Simulation summary

Crystal  Symmetry  Case  Method  Remark  Result  experimental value
monoclinic Sn5Cu6  C2/c, no. 15  -  vdW-DF3-opt2  -  elastic constant C33 130 GPa; elastic constant C44 30.4 GPa; elastic constant C66 36.3 GPa  -
alpha-MgH2  P42/mnm  -  vdW-DF2  -  formation energy -0.38 eV/atom  formation enthalpy = -75.3 kJ/mol (rutile)
zinc blende CdS  -  -  OFR2  -  isotropic shear modulus 16.2 GPa; isotropic Young's modulus 44.6 GPa; isotropic Poisson's ratio 0.381; elastic constant C11 74.3 GPa; elastic constant C12 56.9 GPa; elastic constant C13 56.9 GPa  CdS (P63mc): Young's modulus = 45 GPa; CdS (hexagonal, P63mc): shear modulus = 15 GPa (293 K, polycrystal average from single-crystal data), Poisson's ratio = 0.38 (293 K, polycrystal average from single-crystal data)
monoclinic HfO2  P21/c  on the r2SCAN structure  G₀W₀@r2SCAN  -  calculated band gap 6.25 eV  band gap = 6.0 eV (monoclinic, approximate)
V2Ta Laves phase  Fd-3m, no. 227  -  rVV10  -  magnetic moment 0.00 μB/atom  -
delafossite PdCoO2  -  -  RPBE  -  volume 10.8 Å³/atom  -
L12 Rh3Zr  -  -  revTPSS  -  formation energy -0.69 eV/atom  -
monazite-type EuPO4  -  -  HSEsol  -  elastic constant C33 208 GPa; elastic constant C44 62.3 GPa; elastic constant C66 57.8 GPa  -
tetragonal AuI  P4_2/ncm, no. 138  -  rVV10  -  calculated least direct gap 1.46 eV  -
rhombohedral Be2SiO4  R-3, no. 148  -  optB86b-vdW  -  formation energy -2.93 eV/atom  formation enthalpy = -2159 kJ/mol (298 K)
PrPt2  Fd-3m  -  r2SCAN  -  volume 19.7 Å³/atom  volume = 19.09 Å³/atom (diffraction)
monoclinic InSb2S4Cl  C2/m, no. 12  -  vdW-DF2  -  formation energy -0.55 eV/atom  -
chalcopyrite MnGeAs2  -  -  vdW-DF2  in its own antiferromagnetic order  magnetic moment 0.00 μB/atom  -
inverse spinel Fe2MgO4  Imma, no. 74  -  PBEsol  -  spin moment of Fe 3.22 μB  Fe2MgO4 (spinel, Fd-3m): ordered moment = 2.48 μB (for Fe, Fe3+ on octahedral B site, 14 mol% Mg on A sites, neutron diffraction)
orthorhombic TiOBr  Pmmn, no. 59  -  RPBE  it relaxed far from the starting structure  formation energy -2.02 eV/atom  -
CsGeB3O7  Pna21  -  r2SCAN+D3  -  formation energy -2.42 eV/atom  -